Simulation summary

## B1 Co1 (Pnma, #62)
PBE0 results
theoretical direct gap Eg^dir: 0.54 eV

## EuWO4 (I41/a)
HSE06+D3 results
remark: D3 may have made this false
theoretical direct gap Eg^dir: 1.99 eV

## rutile SnO2 (P42/mnm)
r2SCAN+rVV10, corrected for spin-orbit coupling results
theoretical direct gap Eg^dir: 1.82 eV
lab value: band gap 3.5 eV (n-type electrode)

## chalcopyrite AgInTe2
r2SCANh results
theoretical direct gap Eg^dir: 1.07 eV
lab value: smallest direct gap 1.12 eV (300 K, absorption)

## B1 Fe2 O12 P3 (P6_3/m, #176)
PBE0 results
theoretical direct gap Eg^dir: 4.97 eV

## Rh2 S3 (Pbcn, #60), on the r2SCAN structure
HSE results
theoretical direct gap Eg^dir: 1.15 eV
lab value: band gap 0.8 eV (300 K, thermal activation)

## O21 Se6 Sr4 V2 (Fdd2, #43)
HSE06+D3 results
theoretical direct gap Eg^dir: 4.20 eV
lab value: band gap 2.66 eV (powder, UV-vis diffuse reflectance)

## O20 P5 Rb3 Ti3 (Pca2_1, #29)
MS2 results
theoretical direct gap Eg^dir: 3.07 eV
lab value: band gap 3.54 eV (orthorhombic, UV-Vis diffuse reflectance)

## half-Heusler TiNiSn
HSE06, corrected for spin-orbit coupling results
theoretical direct gap Eg^dir: 1.48 eV

## Ba2 In2 Se5 (Pbca, #61)
BLYP results
theoretical direct gap Eg^dir: 1.26 eV

## beta-NaFeO2
r2SCANh results
theoretical direct gap Eg^dir: 4.11 eV

## marcasite-type OsP2
vdW-DF-cx results
theoretical direct gap Eg^dir: 1.10 eV

## ferroelectric LiNbO3 (R3c, #161)
r2SCAN+D4 results
theoretical direct gap Eg^dir: 4.09 eV
lab value: smallest direct gap 3.8 eV (single crystal, optical absorption)

## KCu3S2 (C2/m)
optB88-vdW results
theoretical direct gap Eg^dir: 0.56 eV
lab value: band gap 1.46 eV (powder, UV-vis absorption)

## Cu1 K2 Nb1 S4 (Fddd, #70), on the r2SCAN+rVV10 structure
DD-RSH-CAM with spin-orbit coupling results
theoretical direct gap Eg^dir: 4.21 eV

## K2Mo3O10 (C2/c)
HSEsol results
theoretical direct gap Eg^dir: 4.99 eV

## tellurobismuthite (Bi2Te3), on the r2SCAN+rVV10 structure
CAM-B3LYP results
theoretical direct gap Eg^dir: 2.87 eV
lab value: smallest direct gap 0.18 eV

## P2 S6 Sn1 (R3, #146)
HSE results
theoretical direct gap Eg^dir: 2.53 eV

## chalcopyrite AgGaSe2 (I-42d), on the r2SCAN structure
HSE results
theoretical direct gap Eg^dir: 1.40 eV
lab value: band gap 1.83 eV (direct)

## Nb4 O15 Sr5 (P-3c1, #165)
PBE0 results
theoretical direct gap Eg^dir: 5.26 eV
lab value: optical gap 4.04 eV (at an unstated temperature, from the onset of diffuse reflectance, on a powder)

## Ba1 In2 La2 Se7 (Pbam, #55)
r2SCAN+rVV10 results
theoretical direct gap Eg^dir: 1.17 eV

## cotunnite-type SnCl2 (Pnma), on the r2SCAN+rVV10 structure
QSGW with the vertex results
theoretical direct gap Eg^dir: 5.41 eV
lab value: band gap 3.9 eV (300 K, diffuse reflectance)

## Ge1 In2 Na2 Se6 (Cc, #9)
revPBE results
theoretical direct gap Eg^dir: 1.50 eV
lab value: band gap 2.47 eV (monoclinic)

## As1 I1 Se1 (P2_1/c, #14)
B3LYP results
remark: it relaxed far from the starting structure
theoretical direct gap Eg^dir: 3.30 eV